{"formula": "Ge2Sn3", "sg": "R3m", "case": "+4.5% biaxial strain in the (0001) plane", "xc": "GFN1-xTB (tight binding)", "remark": "without LO-TO splitting", "top optical phonon [cm⁻¹]": 236}
{"formula": "zinc-blende CdTe", "sg": "F-43m", "case": "+0.8% uniaxial strain along [110]", "xc": "r2SCAN", "remark": "without LO-TO splitting", "top optical phonon [cm⁻¹]": 136, "lab value": "unstrained CdTe (F-43m): highest zone-centre phonon 141 cm⁻¹ (Raman scattering)"}
{"formula": "InBiO4", "sg": "P2/c", "case": "+3% biaxial strain in the (001) plane, other dimensions held", "xc": "r2SCAN", "remark": "without LO-TO splitting", "top optical phonon [cm⁻¹]": 608}
{"formula": "CsInCl3", "sg": "Fm-3m", "xc": "PBEsol", "remark": "without LO-TO splitting", "top optical phonon [cm⁻¹]": 244, "lab value": "CsInCl3 (charge-ordered distorted double perovskite, I4/m): highest zone-centre phonon 279 cm⁻¹ (295 K, Raman spectroscopy)"}
{"formula": "RbTlIn2Cl4", "sg": "P2/m", "case": "+3.6% biaxial strain in (010), no Poisson relaxation", "xc": "r2SCAN", "remark": "without LO-TO splitting", "top optical phonon [cm⁻¹]": 137}
{"formula": "CsRbPb2STe2", "sg": "Cm", "xc": "r2SCAN", "remark": "without LO-TO splitting", "top optical phonon [cm⁻¹]": 228}
{"formula": "zircon scandium vanadate", "case": "external pressure of 6 GPa", "xc": "r2SCAN", "remark": "without LO-TO splitting", "top optical phonon [cm⁻¹]": 971, "lab value": "ScVO4 (I41/amd) at ambient pressure: highest zone-centre phonon 914.2 cm⁻¹ (powder, Raman)"}
{"formula": "Hf2Al", "sg": "I4/mcm", "case": "constrained to the Hf2Si lattice", "xc": "r2SCAN", "remark": "without LO-TO splitting", "top optical phonon [cm⁻¹]": 445}
{"formula": "AlB4N4P", "sg": "R3m", "case": "+1.2% shear strain between [11-20] and [1-100]", "xc": "r2SCAN", "remark": "without LO-TO splitting", "top optical phonon [cm⁻¹]": 1157}
{"formula": "NaAgPtBr6", "sg": "P312", "xc": "SevenNet-0 (machine-learned potential)", "remark": "without LO-TO splitting", "top optical phonon [cm⁻¹]": 203}
{"formula": "NbMoCN", "sg": "R3m", "case": "external pressure of 2.5 GPa", "xc": "HSE06", "remark": "without LO-TO splitting", "top optical phonon [cm⁻¹]": 736}
{"formula": "Cu2Sn2As3Sb", "sg": "C2", "xc": "MACE-MPA-0 (machine-learned potential)", "remark": "without LO-TO splitting", "top optical phonon [cm⁻¹]": 231}
{"formula": "Ir3In2Al", "sg": "P4/mmm", "xc": "PET-OMat-S (machine-learned potential)", "remark": "without LO-TO splitting", "top optical phonon [cm⁻¹]": 344}
{"formula": "europium dicarbide", "sg": "I4/mmm", "case": "under biaxial strain of +3% in the (001) plane", "xc": "HSE06", "remark": "without LO-TO splitting", "top optical phonon [cm⁻¹]": 1915, "lab value": "unstrained EuC2 (C2/c): highest zone-centre phonon 1837 cm⁻¹ (powder, Raman)"}
{"formula": "In2GaAs2Bi", "sg": "Cm", "xc": "PET-OMAD-S (machine-learned potential)", "remark": "without LO-TO splitting", "top optical phonon [cm⁻¹]": 238}
{"formula": "1T-TiS2", "sg": "P-3m1", "case": "+2.25% shear strain between [11-20] and [1-100]", "xc": "r²SCAN+D3(BJ)", "remark": "without LO-TO splitting", "top optical phonon [cm⁻¹]": 380}
{"formula": "NaLuSe2", "sg": "R-3m", "xc": "r2SCAN", "remark": "without LO-TO splitting", "top optical phonon [cm⁻¹]": 190}
{"formula": "InGa3P3Sb", "sg": "P3m1", "case": "external pressure of 2 GPa", "xc": "r2SCAN", "remark": "without LO-TO splitting", "top optical phonon [cm⁻¹]": 378}
{"formula": "HfZrMo2Ge2", "sg": "I4mm", "xc": "HISS", "remark": "without LO-TO splitting", "top optical phonon [cm⁻¹]": 282}
{"formula": "MgHfN2", "sg": "R-3m", "xc": "SevenNet-l3i5 (machine-learned potential)", "remark": "without LO-TO splitting", "top optical phonon [cm⁻¹]": 637}
{"formula": "Sc4AuAg3", "sg": "P4/mmm", "xc": "PET-OMat-S (machine-learned potential)", "remark": "without LO-TO splitting", "top optical phonon [cm⁻¹]": 212}
{"formula": "BaB2GeO6", "sg": "R-3", "xc": "r²SCAN+D3(BJ)", "remark": "without LO-TO splitting", "top optical phonon [cm⁻¹]": 1246}
{"formula": "YV2Ga2", "sg": "I4/mmm", "case": "external pressure of 10 GPa", "xc": "r2SCAN", "remark": "without LO-TO splitting", "top optical phonon [cm⁻¹]": 304}
{"formula": "In2Sb2S3Se3", "sg": "R3m", "case": "constrained to the Bi2Sb2S3Se3 lattice", "xc": "PET-OMAD-S+D3(BJ) (machine-learned potential)", "remark": "without LO-TO splitting", "top optical phonon [cm⁻¹]": 269}